Calculated properties

PET-MAD-S 1.6 (machine-learned potential) predicts that MoW<sub>2</sub>S<sub>9</sub> [Cmmm] has a volume of 27.3 Å³/atom. CHGNet 0.3.0 (machine-learned potential) gives Ga<sub>4</sub>NAs<sub>3</sub> [R3m] a volume of 20.5 Å³/atom. SevenNet-l3i5 (machine-learned potential) predicts that AlTlSb<sub>2</sub> [P-4m2] has a shear modulus (Hill average) of 10.58 GPa, a Young's modulus (Hill average) of 28.97 GPa, an elastic constant C11 of 55.61 GPa, an elastic constant C12 of 27.89 GPa, an elastic constant C13 of 30.25 GPa and an elastic constant C33 of 46.49 GPa. r²SCAN gives Bi<sub>2</sub>Mn<sub>2</sub>Ba<sub>2</sub>O [P6<sub>3</sub>/mmc] (remark: not the ground state) a net moment of 1.42 μB/atom. rigid-ion Morse (force field) gives monoclinic BaCaTi₂O₆ [Pm, monoclinic] (at 4 gigapascals) (remark: doubtful) a volume of 11.8 Å³/atom. PET-OMAD-S (machine-learned potential) gives Zn<sub>2</sub>HgCdTe<sub>4</sub> [P3m1] a shear modulus (Hill average) of 16.30 GPa, a Young's modulus (Hill average) of 43.51 GPa, an elastic constant C11 of 64.06 GPa, an elastic constant C12 of 34.64 GPa, an elastic constant C13 of 28.91 GPa and an elastic constant C33 of 82.66 GPa. PBEsol gives PtMnAs [F-43m] a net moment of 1.33 μB/atom. PBEsol predicts that PbGe<sub>5</sub> [C2/m] (uniaxial [100] strain of +3%) has a density of states within about 0.4 eV of the Fermi level of 0.220 states/eV per atom and a uniaxial stress, positive in tension of 2.211 GPa. MACE-MPA-0 (machine-learned potential) gives VNbCSi [P4/mmm] a lowest optical phonon at the zone centre (negative if imaginary) of -78.60 cm⁻¹. LDA predicts that RuCaO<sub>2</sub>Se [P4/mmm] (at 10 GPa) (remark: doubtful) has a net moment of 0.00 μB/atom. PBE predicts that MoWReO<sub>9</sub> [P2/m] (lattice fixed to that of CrWMoO<sub>9</sub>) has a density of states within about 0.4 eV of the Fermi level of 0.126 states/eV per atom. GFN1-xTB (tight binding) gives zincblende AgBr (+1.5% (001) biaxial strain) a mean electron mass of 0.67 m_e. In the lab, unstrained AgBr (phase not stated) shows an electron mass of 0.2897 m_e (polaron mass, at 5 K or lower, cyclotron resonance). SevenNet-l3i5 (machine-learned potential) predicts that BaPbAl4Te8 [P422] (+1.5% biaxial strain in the (001) plane) has a volume of 35.6 Å³/atom. PBE gives Au<sub>3</sub>Ag<sub>2</sub>Cl<sub>4</sub>Br [R3m] an energy of formation of -0.12 eV/atom. PET-OMat-S (machine-learned potential) predicts that SnSe [P6<sub>3</sub>/mmc] has a volume of 28.3 Å³/atom. Measurements on SnSe (Fm-3m) find a volume of 27.27 Å³/atom (diffraction). PBE gives TlCsBr<sub>3</sub> [Fm-3m] a calculated smallest direct gap of 1.026 eV. PBE gives Ti<sub>2</sub>N [P-3m1] (remark: doubtful: it includes the strain energy of another functional's geometry) an energy of formation of -1.28 eV/atom. Measurements on Ti2N (P42/mnm) find a formation enthalpy of -397.4 kJ/mol, or -1.373 eV/atom (handbook value quoted as experimental). PBE+D3(BJ) gives ReMoS<sub>2</sub>Se<sub>2</sub> [P-6m2] (+0.8% (0001) biaxial strain) a density of states within about 0.2 eV of the Fermi level of 0.427 states/eV per atom, an energy relative to the unstrained cell of 1.269 meV/atom and a mean in-plane stress, positive in tension of 1.340 GPa. SCAN predicts that W<sub>2</sub>HfO<sub>6</sub> [C2] has a calculated band gap of 0.42 eV. PBE gives SnMn<sub>6</sub>GeC<sub>2</sub> [P4/mmm] (uniaxial [001] strain of +3%) a net moment of 0.76 μB/atom. When unstrained MnSn0.166667Ge0.166667C0.333333 (alloy, Pm-3m) is measured, the saturation moment per atom is 0.144 μB (1.8 K, isothermal magnetization M(H)). CHGNet 0.3.0 (machine-learned potential) gives PMnO<sub>3</sub> [P4mm] (at 5 GPa) (remark: doubtful: it relaxed to a cell whose proportions differ from the given one's by over 8%) a volume of 11.5 Å³/atom. HSE06 gives OsO<sub>4</sub> [C2/c] a calculated band gap of 4.40 eV. PBE gives TiZrBa<sub>2</sub>O<sub>6</sub> [P4/mmm] (+3.6% [100]/[001] shear strain) (remark: doubtful) a mean electron mass of 0.66 m_e. PET-OMAD-S (machine-learned potential) gives α-Ga (-3% (001) biaxial strain) an energy relative to the unstrained cell of 12.19 meV/atom and a mean in-plane stress, positive in tension of -3.546 GPa. PBEsol gives Cr<sub>2</sub>CdTe<sub>4</sub> [Fd-3m] an energy of formation of -0.19 eV/atom. PBEsol gives ZrHf [P-6m2] (-3% (0001) biaxial strain) (remark: without LO-TO splitting) a top optical phonon of 147 cm-1. PBE gives Au4Al5Ga3 [P-42m] (P-42m order with 58% unlike pairs) an energy of formation of -0.35 eV/atom. PBE+D3(BJ) gives S [P3<sub>1</sub>21] a calculated smallest direct gap of 2.196 eV. MACE-MPA-0+D3(BJ) (machine-learned potential) gives HfSSe [Pm] (-1.5% (001) biaxial strain) a volume of 22.1 Å³/atom. r²SCAN gives LiPtVO4 [Imma] a net moment of 0.00 μB/atom. PBE gives SnSiO<sub>4</sub> [P2<sub>1</sub>] (-0.8% (100) biaxial strain) an energy relative to the unstrained cell of 0.475 meV/atom and a mean in-plane stress, positive in tension of -0.292 GPa. LDA predicts that Nb has a density of states within about 0.2 eV of the Fermi level of 1.467 states/eV per atom and a mean Fermi velocity of 5.785 10⁵ m/s.